Calculations on Cu2GaAlSe4 (I-4) with r2SCAN yield a volume of 21.7 Å³/atom. Calculations on BaHg5 (P6/mmm) with PBEsol yield a volume of 26.6 Å³/atom. Calculations on LiO3Ta (C2/m) with r2SCAN yield a volume of 11.7 Å³/atom. When LiO3Ta (R3c) is measured, the volume is 10.56 Å³/atom (diffraction). With r2SCAN, we obtain for Au2SnU (I4/mmm) a volume of 22.2 Å³/atom. Experiment gives Au2SnU (Fm-3m) a volume of 21.10 Å³/atom (diffraction). Calculations on O5Sn2Zn (Pmn2_1) with HSE06 yield a volume of 11.9 Å³/atom. With r2SCAN, we obtain for O6Sr2TaTi (I4/m) a volume of 12.5 Å³/atom. Calculations on Hf2(CN2)F6 (Cmmm) with r2SCANh yield a volume of 16.6 Å³/atom. Calculations on Ta3SeS8 (P21/m) with vdW-DF-cx yield a volume of 18.5 Å³/atom. Calculations on C6Na3S (Immm) with PBEsol yield a volume of 12.7 Å³/atom. Calculations on F3MgNa2NbS2 (P-6m2) with r2SCAN yield a volume of 14.9 Å³/atom. With r2SCAN, we obtain for CrMn4Cu2Al5Si6 (P4mm) a volume of 12.0 Å³/atom. Calculations on MgN2O6 (Pa-3) with HSE06 yield a volume of 12.2 Å³/atom.